DFT results

crystal; symmetry; case; method; remark; result; measured
Cu2C; Pnnm; -; PBEsol+D3(BJ); doubtful: it includes the strain energy of another functional's geometry; enthalpy of formation 0.92 eV/atom; -
zinc-blende TaN; F-43m; -; SevenNet-0 (machine-learned potential); -; average volume per atom 13.5 Å³/atom; TaN (P6/mmm): volume = 11.28 Å³/atom (diffraction)
ReNb2WS8; Pmm2; -; r²SCAN+D3(BJ); -; electronic density of states near the Fermi level (within about 0.4 eV) 0.251 states/eV per atom; -
TiPbO3; Pm-3m; in the unit cell of PbHfO3; hybrid DFT (HSE06); -; theoretical direct gap E_g,dir 2.844 eV; -
SiO2; Fddd; (001) plane strained biaxially by +0.5%; BKS (force field); -; "energy difference ΔE with respect to the unstrained lattice 0.299 meV atom⁻¹; mean in-plane stress σ_∥ (positive = tensile) 0.701 GPa"; -
Mo3Mn3Pt2; P-6m2; -; LAK; -; electronic density of states near the Fermi level (within about 0.2 eV) 0.833 states/eV per atom; -
Bi2O2Te; I4/mmm; -; DFT (LDA); -; electronic density of states near the Fermi level (within about 0.2 eV) 0.056 states/eV per atom; -
FeNiB2; Amm2; -1.5% biaxial strain in the (001) plane, other dimensions held; DFT (PBEsol); doubtful; energy difference ΔE with respect to the unstrained lattice 7.676 meV atom⁻¹; -
Sb2Ge3O9; -; ultrathin sheet; DFT (LDA); -; ionisation energy 6.62 eV; -
Mg2HgPAs; P3m1; -; DFT (LDA); -; B_0 66 GPa; -
Be12Ta; I4/mmm; -; DFT (PBE); -; "electronic density of states near the Fermi level (within about 0.4 eV) 0.183 states/eV per atom; VRH shear modulus G 143.6 GPa; Young's modulus (Voigt–Reuss–Hill average) 319.7 GPa; C11 378.2 GPa; C12 -7.13 GPa; C13 60.58 GPa"; Young's modulus = 310 GPa (ceramic, 298 K)
Al3Ga2YN6; P3m1; -; HSE06@PBE; -; theoretical bandgap 3.22 eV; -
Al2InAs3; P3m1; -; PBEsol+D3; -; electron effective mass 0.07 m_0; -
4H-SiC; -; (0001) plane strained biaxially by +1%; Tersoff (force field); -; "energy difference ΔE with respect to the unstrained lattice 3.753 meV atom⁻¹; mean in-plane stress σ_∥ (positive = tensile) 5.704 GPa"; -
Cu3Ir3Mn2; P-4m2; at p = 15 GPa; DFT (PBEsol); -; theoretical bandgap 0.00 eV; -
Al7P3Sb4; Imm2; -; PBEsol+D3(BJ); -; hole eff. mass (directional harmonic avg.) 0.258 m_0; -
CoPt2Si6; Immm; at 2.5 GPa; LAK; -; theoretical bandgap 0.00 eV; -
MnCoNi2; Pmmm; -2.4% uniaxial strain along [100]; PET-OMat-S (machine-learned potential); -; "energy difference ΔE with respect to the unstrained lattice 3.493 meV atom⁻¹; longitudinal stress in uniaxial tension (+) or compression (−) -3.843 GPa"; -
ordered Hf0.5Zr0.5N; P4/mmm; at p = 3 GPa; rSCAN; -; average volume per atom 11.6 Å³/atom; -
FeCuK2Br6; P4/mmm; -; DFT (PBE); -; enthalpy of formation -0.99 eV/atom; -
ordered In0.5Al0.5N; R3m; at p = 8 GPa; SCAN; -; theoretical bandgap 1.32 eV; In0.5Al0.5N (alloy, wurtzite, P63mc): optical gap = 2.56 eV (film, sputtered on sapphire, degenerate n-type 10^20-10^21 cm-3, Burstein-Moss shifted)
La2Mn2SiO7; P21212; -; PBE+U; -; largest on-site spin moment 4.500 μ_B; -
AlZnScO4; R3m; (0001) plane strained biaxially by +1%; DFT (PBEsol); -; "length of lattice vector a 3.246 angstrom; lattice parameter c 25.01 angstrom; volumetric mass density 4.394 g/cm^3; average nearest-neighbour interatomic distance 1.926 angstrom; shortest O–X distance (X in the first shell) 1.861 angstrom; longest O–X distance (X = first-shell neighbor) 2.134 angstrom"; -
Sc2GeSiO7; Cm; +2.4% equibiaxial strain in (010), other strain components zero; DFT (PBE); -; mean in-plane stress σ_∥ (positive = tensile) 7.414 GPa; -